DFT results

DFT (PBE) gives H4MnO2BrCl in No. 8 a mean nearest-neighbour (NN) distance of chlorine for a coordination number of 2 of 2.330 Å and a mean nearest-neighbour (NN) distance of bromine for a coordination number of 2 of 2.304 Å.
MACE-MPA-0 (machine-learned potential) gives the (100) face of Ga3PAs2 in No. 119 (film thickness 4.0 Å) an E_surf of 0.56 J/m^2.
MACE-MPA-0 (machine-learned potential) predicts that a neutral Ge vacancy (next to 2 Ge and 2 Si) in Si5Ge4Sn in Imm2 (50-atom cell, from the pure elements) has a formation energy of 2.16 eV.
DFT (r2SCAN) gives GeSi3C3Sn in No. 160 a DOS near E_F (about ±0.2 eV) of 0.115 states/eV per atom.
PBE0@PBE predicts that an atomically thin sheet of lead dibromide in No. 164 (2L) has a calculated E_g^dir of 4.354 eV. Experimentally, bulk PbBr2 (Pnma) has a band gap of 4.1 eV (8 K, two-photon excitation spectroscopy).
MACE-MPA-0+D3(BJ) (machine-learned potential) gives a neutral vacant O site (next to 2 Si) in GeSiN2O in No. 8 (relative to the pure elements, supercell of 30 atoms) a formation energy of 6.11 eV.
WC predicts that the (010) face of hafnium cobalt nickel silicide HfCoNiSi2 in No. 12 (film thickness 3.7 Å) (remark: doubtful: it includes the strain energy of another functional's geometry) has an E_surf of 2.51 J/m^2.
DFT (PBE) predicts that the lanthanum iron platinum silicide LaFePtSi2 in No. 119 has an a of 4.088 Å, a cell parameter along the c axis of 10.31 Å, a D_calc of 8.596 g/cm^3, a mean nearest-neighbor separation of 2.556 Å and a closest atom–atom distance of 2.401 Å.
PET-MAD-S 1.6 (machine-learned potential) predicts that B27 titanium monosilicide has an enthalpy of formation of -0.80 eV atom⁻¹. Experiment gives it a formation enthalpy of -39.2 kcal/mol (298 K).
DFT (PBEsol) predicts that a neutral vacant O site (site 3 of 6) in ZnHgSeSO8 in No. 6 (relative to the pure elements, supercell of 24 atoms) has a formation energy of 2.54 eV.
DFT (PBEsol) gives the (11-20) face of AlGa3P3As in No. 160 (film thickness 3.9 Å) a calculated E_g of 1.78 eV.
DFT (PBE) predicts that the (11-20) face of cadmium indium aluminum oxide CdInAlO4 in No. 160 (film thickness 6.7 Å) has an electron affinity (EA) of 4.82 eV.
LAK predicts that the (001) surface of Li4NF in I41/a (9.8 Å film) has a valence band maximum below the vacuum level of 2.57 eV.
DFT (PBE) gives Mo on the Ta site in potassium tantalum niobium oxide K2TaNbO6 in No. 99 (1 out of 4) (remark: doubtful: the moment doesn't fit the electron count, so bands are partly filled on this k-mesh) a M_tot per cell of 0.556 μB and a largest local magnetic moment (spin contribution) of 0.333 μB.
DFT (r2SCAN) predicts that scheelite-type barium molybdate in No. 88 has a calculated E_g of 4.40 eV. Experimentally, BaMoO4 (I41/a) has an optical gap of 4.47 eV (scheelite, powder, ball-milled 30 min at 850 rpm, crystallite size 27 nm, UV-Vis absorption).
DFT (PBEsol) gives a neutral vacant In site in indium gallium aluminum nitride InGaAl2N4 in No. 111 (relative to the pure elements, supercell of 64 atoms) a formation energy of 6.01 eV.
DFT (PBEsol) gives the (110) face of zinc-blende beryllium telluride (film thickness 9.9 Å) a valence band maximum below the vacuum level of 5.28 eV.
DFT (r2SCAN) gives P on the S site in stannite CCdTS in No. 121 (1 out of 16) an a of 5.567 Å, a cell parameter along the c axis of 10.95 Å, an average of the 4 shortest interatomic distances from the doping site of 2.359 Å and a change in cell volume per atom of 0.106 %.
PET-OMAD-S (machine-learned potential) predicts that P substituting for Se in NiSe2 in Pa-3 (1 in 16) has an energy of substitution of -0.10 eV.
PET-OMat-S (machine-learned potential) gives In on the Sn site in titanium tin selenide TiSn2Se6 in No. 164 (1 out of 8) (remark: doubtful: it includes the strain energy of another functional's geometry) an energy of substitution of 0.48 eV.
DFT (r2SCAN) gives the (100) face of magnesium hafnium titanium oxide MgHfTiO5 in No. 12 (film thickness 10.0 Å) (remark: doubtful: it includes the strain energy of another functional's geometry) an E_surf of 1.57 J/m^2.
DFT (PBEsol) gives the (11-20) face of potassium niobium sulfide KNbS2 in No. 194 (film thickness 6.8 Å) an electron affinity (EA) of 2.45 eV.
PBE+D3(BJ) gives a neutral In-on-P antisite defect in ordered Al0.25In0.75P in No. 215 (periodic cell with 32 atoms) (remark: doubtful: the moment doesn't fit the electron count, so bands are partly filled on this k-mesh) a calculated widest band gap in the vicinity of the Fermi level of 0.370 eV and a calculated HOMO-LUMO gap of 0.000 eV. When Al0.25In0.75P (alloy, P63mc) is measured, the band gap is 2.05 eV (nanostructure, 300 K, cathodoluminescence).
DFT (PBE) predicts that Zr2CAl MAX phase (remark: doubtful: it includes the strain energy of another functional's geometry) has an enthalpy of formation of -0.71 eV atom⁻¹.
DFT (r2SCAN) gives the (11-20) face of hafnium vanadium nitride HfVN2 in No. 187 (film thickness 3.6 Å) a DOS near E_F (about ±0.2 eV) of 0.451 states/eV per atom, a spin polarization around the Fermi energy of 11.33 % and a largest local magnetic moment (spin contribution) of 1.489 μB.
hybrid DFT (HSE06) predicts that a (11-20)-cut slab of magnesium telluride (~9 Å thick) has a valence band maximum below the vacuum level of 6.49 eV.
r²SCANh predicts that MnCdV2O7 in C2 (remark: not the ground state; doubtful: it includes the strain energy of another functional's geometry) has an E_mix (ref. Mn2V2O7 and Cd2V2O7, both C2/m) of 13.10 meV atom⁻¹.
DFT (r2SCAN) gives InAlMg2P2O10 in No. 4 a mean atomic volume of 13.2 Å^3/atom.
DFT (PBE) gives the (010) face of zirconium titanium iron hydride ZrTiFe2H2 in No. 38 (film thickness 6.0 Å) an E_surf of 1.51 J/m^2.
DFT-LDA gives the sodium zinc telluride Na2Zn3Te4 in No. 215 an a of 6.322 Å.
PBE+D3(BJ) predicts that an atomically thin sheet of BiSbS3 in No. 11 (2L) has an energy of cleavage of 0.35 J/m^2.
DFT-LDA predicts that an atomically thin sheet of bismuth telluride chloride in No. 186 (2L) (remark: doubtful) has a valence band maximum below the vacuum level of 7.04 eV.